Computed values

Q: What does r2SCAN give for full-Heusler Ni2HfSn (Fm-3m)?
A: The zero point swelling is 0.37 % of volume, the volume at 300 K is 15.29 Å³/atom, the density at 300 K is 11.26 g/cm³, the static bulk modulus is 169 GPa, the bulk modulus at 0 K is 166 GPa and the bulk modulus at 300 K is 160 GPa.
Measurements on it find a volume of 15.19 Å³/atom (diffraction) and a density of 11.35 g/cm³ (AlCu2Mn type, powder, X-ray density).

Q: What does r2SCAN give for Heusler Co2MnSi?
A: The zero point swelling is 0.54 % of volume, the volume at 300 K is 10.99 Å³/atom, the density at 300 K is 7.59 g/cm³, the static bulk modulus is 236 GPa, the bulk modulus at 0 K is 231 GPa and the bulk modulus at 300 K is 227 GPa.
As measured, it has a volume of 11.09 Å³/atom (diffraction).

Q: What does r2SCAN give for RhO2 (rhodium oxide) (P42/mnm)?
A: The zero point swelling is 0.74 % of volume, the volume at 300 K is 10.49 Å³/atom, the density at 300 K is 7.12 g/cm³, the static bulk modulus is 250 GPa, the bulk modulus at 0 K is 244 GPa and the bulk modulus at 300 K is 242 GPa.
Experimentally, it has a density of 7.2 g/cm³.

Q: What does r2SCAN give for YCoGe2 (Cmcm)?
A: The zero point swelling is 0.41 % of volume, the volume at 300 K is 17.70 Å³/atom, the density at 300 K is 6.87 g/cm³, the static bulk modulus is 113 GPa, the bulk modulus at 0 K is 111 GPa and the bulk modulus at 300 K is 109 GPa.

Task: estimate the r2SCAN result for B20 MnSi.
Answer: zero point swelling 0.65 % of volume, volume at 300 K 11.96 Å³/atom, density at 300 K 5.76 g/cm³, static bulk modulus 178 GPa, bulk modulus at 0 K 173 GPa and bulk modulus at 300 K 169 GPa
Experimentally, it has a volume of 11.84 Å³/atom (diffraction), a density of 5.9 g/cm³ (288 K) and a bulk modulus of 167 GPa (X-ray diffraction in a diamond anvil cell).

Q: What does r2SCAN give for Mg8Rh4B (magnesium rhodium boride) (Fd-3m)?
A: The zero point swelling is 0.58 % of volume, the volume at 300 K is 17.45 Å³/atom, the density at 300 K is 4.52 g/cm³, the static bulk modulus is 82 GPa, the bulk modulus at 0 K is 80 GPa and the bulk modulus at 300 K is 78 GPa.

Task: estimate the r2SCAN result for Si3C (P-4m2).
Answer: zero point swelling 0.64 % of volume, volume at 300 K 14.81 Å³/atom, density at 300 K 2.70 g/cm³, static bulk modulus 132 GPa, bulk modulus at 0 K 129 GPa and bulk modulus at 300 K 129 GPa

Q: What does r2SCAN give for TiAs (P63/mmc)?
A: The zero point swelling is 0.49 % of volume, the volume at 300 K is 17.45 Å³/atom, the density at 300 K is 5.84 g/cm³, the static bulk modulus is 126 GPa, the bulk modulus at 0 K is 124 GPa and the bulk modulus at 300 K is 121 GPa.

Q: What does r2SCAN give for ordered Sn0.125Ge0.875 (P-43m)?
A: The zero point swelling is 0.38 % of volume, the volume at 300 K is 24.51 Å³/atom, the density at 300 K is 5.31 g/cm³, the static bulk modulus is 65 GPa, the bulk modulus at 0 K is 64 GPa and the bulk modulus at 300 K is 63 GPa.

Task: estimate the r2SCAN result for C40 TiSi2 (P6222).
Answer: zero point swelling 0.66 % of volume, volume at 300 K 14.14 Å³/atom, density at 300 K 4.07 g/cm³, static bulk modulus 150 GPa, bulk modulus at 0 K 146 GPa and bulk modulus at 300 K 144 GPa
In experiments on TiSi2 (C54, Fddd), the density is 4.12 g/cm³ (calculated from lattice constants, X-ray). In experiments on TiSi2 (Fddd), the volume is 14.14 Å³/atom (diffraction) and the bulk modulus is 148.9 GPa (single crystal, Hill average of Nakamura's measured elastic constants).

Task: estimate the r2SCAN result for Pd2B (Pnnm).
Answer: zero point swelling 0.59 % of volume, volume at 300 K 12.83 Å³/atom, density at 300 K 9.65 g/cm³, static bulk modulus 183 GPa, bulk modulus at 0 K 178 GPa and bulk modulus at 300 K 173 GPa
Experimentally, Pd2B (Pnnm) has a volume of 12.47 Å³/atom (diffraction) and a density of 9.93 g/cm³ (orthorhombic, theoretical density from lattice).

Task: estimate the r2SCAN result for L12 ScAl3.
Answer: zero point swelling 0.73 % of volume, volume at 300 K 17.29 Å³/atom, density at 300 K 3.02 g/cm³, static bulk modulus 94 GPa, bulk modulus at 0 K 92 GPa and bulk modulus at 300 K 89 GPa
In experiments on it, the density is 3.032 g/cm³ (X-ray density) and the bulk modulus is 99 GPa (L1_2, 298 K).

Q: What does r2SCAN give for CaCu5-type YNi5?
A: The zero point swelling is 0.47 % of volume, the volume at 300 K is 13.39 Å³/atom, the density at 300 K is 7.90 g/cm³, the static bulk modulus is 162 GPa, the bulk modulus at 0 K is 160 GPa and the bulk modulus at 300 K is 156 GPa.
Experiment gives it a volume of 13.65 Å³/atom (diffraction) and a density of 7.76 g/cm³ (CaCu5 type, X-ray density from lattice constants).

Task: estimate the r2SCAN result for Ti7SiN8 (Fm-3m).
Answer: zero point swelling 0.85 % of volume, volume at 300 K 9.39 Å³/atom, density at 300 K 5.25 g/cm³, static bulk modulus 286 GPa, bulk modulus at 0 K 278 GPa and bulk modulus at 300 K 274 GPa

Q: What does r2SCAN give for oP10-CrB4?
A: The zero point swelling is 1.10 % of volume, the volume at 300 K is 7.39 Å³/atom, the density at 300 K is 4.28 g/cm³, the static bulk modulus is 273 GPa, the bulk modulus at 0 K is 263 GPa and the bulk modulus at 300 K is 261 GPa.
When it is measured, the density is 4.25 g/cm³ (theoretical density) and the bulk modulus is 230 GPa (powder, high-pressure X-ray diffraction). When CrB4 (Immm) is measured, the volume is 7.45 Å³/atom (diffraction).

Task: estimate the r2SCAN result for V3S4 (P63/m).
Answer: zero point swelling 0.73 % of volume, volume at 300 K 18.66 Å³/atom, density at 300 K 3.57 g/cm³, static bulk modulus 57 GPa, bulk modulus at 0 K 56 GPa and bulk modulus at 300 K 55 GPa
As measured, V3S4 (P63/m) has a volume of 16.99 Å³/atom (295 K, diffraction).

Q: What does r2SCAN give for L12 NbRu3?
A: The zero point swelling is 0.29 % of volume, the volume at 300 K is 14.63 Å³/atom, the density at 300 K is 11.24 g/cm³, the static bulk modulus is 286 GPa, the bulk modulus at 0 K is 283 GPa and the bulk modulus at 300 K is 277 GPa.

Q: What does r2SCAN give for LaIrIn5 intermetallic (P4/mmm)?
A: The zero point swelling is 0.31 % of volume, the volume at 300 K is 24.52 Å³/atom, the density at 300 K is 8.76 g/cm³, the static bulk modulus is 77 GPa, the bulk modulus at 0 K is 76 GPa and the bulk modulus at 300 K is 73 GPa.

Task: estimate the r²SCAN+rVV10 result for stannite-type Cu2ZnGeTe4.
Answer: zero point swelling 0.40 % of volume, volume at 300 K 27.02 Å³/atom, density at 300 K 5.96 g/cm³, static bulk modulus 57 GPa, bulk modulus at 0 K 56 GPa and bulk modulus at 300 K 55 GPa
When it is measured, the density is 6.067 g/cm³ (stannite, 300 K, X-ray).

Task: estimate the r2SCAN result for θ-CuAl2.
Answer: zero point swelling 0.74 % of volume, volume at 300 K 14.63 Å³/atom, density at 300 K 4.45 g/cm³, static bulk modulus 114 GPa, bulk modulus at 0 K 111 GPa and bulk modulus at 300 K 107 GPa
When it is measured, the volume is 14.96 Å³/atom (diffraction), the density is 4.357 g/cm³ (C16) and the bulk modulus is 117 GPa (powder, equation of state fit).

Q: What does r2SCAN give for TiGe2 (titanium germanide) (P6222)?
A: The zero point swelling is 0.53 % of volume, the volume at 300 K is 15.99 Å³/atom, the density at 300 K is 6.68 g/cm³, the static bulk modulus is 124 GPa, the bulk modulus at 0 K is 121 GPa and the bulk modulus at 300 K is 118 GPa.
In the lab, TiGe2 (Fddd) shows a volume of 15.97 Å³/atom (diffraction). In the lab, TiGe2 (TiSi2 type, Fddd) shows a density of 6.69 g/cm³ (X-ray).

Task: estimate the r2SCAN result for Cu3AsS4 (I-42m).
Answer: zero point swelling 0.72 % of volume, volume at 300 K 18.37 Å³/atom, density at 300 K 4.45 g/cm³, static bulk modulus 80 GPa, bulk modulus at 0 K 78 GPa and bulk modulus at 300 K 76 GPa
Measurements on Cu3AsS4 (I-42m) find a density of 4.4 g/cm³ (luzonite). Measurements on Cu3AsS4 (Pmn21) find a volume of 18.27 Å³/atom (diffraction).

Q: What does r2SCAN give for LaRu2Al2B (lanthanum ruthenium aluminum boride) (P4/mmm)?
A: The zero point swelling is 0.46 % of volume, the volume at 300 K is 16.95 Å³/atom, the density at 300 K is 6.63 g/cm³, the static bulk modulus is 134 GPa, the bulk modulus at 0 K is 132 GPa and the bulk modulus at 300 K is 130 GPa.
Measurements on it find a volume of 16.73 Å³/atom (295 K, diffraction).

Task: estimate the r2SCAN result for V3B4 (vanadium boride) (Immm).
Answer: zero point swelling 0.85 % of volume, volume at 300 K 8.53 Å³/atom, density at 300 K 5.45 g/cm³, static bulk modulus 289 GPa, bulk modulus at 0 K 281 GPa and bulk modulus at 300 K 279 GPa
When it is measured, the volume is 8.62 Å³/atom (295 K, diffraction) and the density is 5.46 g/cm³ (X-ray).